Calculated properties

| Compound | Space group | Functional | Remark | Volume per atom [A^3/atom] | observed |
|---|---|---|---|---|---|
| antifluorite K2ReBr6 | Fm-3m | GGA-PBEsol | not the ground state | 31 | volume 31.65 Å³/atom (diffraction) |
| CuZr2 | #139 | EAM (force field) | - | 20 | volume 19.33 Å³/atom (diffraction) |
| PtRuScSn | #119 | r2SCAN+SOC | - | 17 | - |
| AuCu2In4 | #2 | GGA-PBEsol | - | 20 | - |
| BrN3Pb | #11 | r2SCAN meta-GGA | - | 18 | - |
| Pb2SeTe | #31 | GGA-PBEsol | - | 31 | - |
| Nb2Ru | I4/mmm | r2SCAN meta-GGA | - | 17 | - |
| PuTe2 | #129 | PET-OMat-S (machine-learned potential) | - | 29 | - |
| SbSc2 | #129 | PET-OMat-S (machine-learned potential) | - | 23 | volume 23.09 Å³/atom (293 K, diffraction) |
| InLaZn | #12 | r2SCAN+D3(BJ) | - | 25 | - |
| BaNb2O6 | #12 | MACE-MPA-0 (machine-learned potential) | - | 16 | BaNb2O6 (P21/c): volume 13.86 Å³/atom (diffraction) |
| AsRhTi | #216 | TPSS | - | 17 | AsRhTi (Pnma): volume 14.88 Å³/atom (diffraction) |
| HgMg2Te4Zn | #6 | AM05 | - | 32 | - |
| Si2Ta3V3 | #155 | HSE06 hybrid DFT | - | 15 | - |
| Pd5Ag2Au | Cmmm | r2SCAN meta-GGA | - | 16 | - |
| Cu2MoPt3 | #123 | PET-MAD-S 1.6 (machine-learned potential) | - | 14 | - |
| CoMo2Ti3 | #123 | GGA-PBEsol | - | 14 | - |
| AgAlFeGaRh4 | #119 | PET-OMat-S (machine-learned potential) | - | 14 | - |
| TaV8Mo | C2/m | r2SCAN meta-GGA | - | 14 | - |
| Hf4TiW | Amm2 | r2SCAN meta-GGA | - | 20 | - |
| PPd5Pt | #123 | r2SCAN meta-GGA | - | 15 | - |
| GeO4Si | #7 | SevenNet-0 (machine-learned potential) | - | 16 | - |
| Ru2CoNi | Pmmm | PET-OMat-S (machine-learned potential) | - | 12 | - |
| Mg2STe | #65 | HSE06 hybrid DFT | - | 29 | - |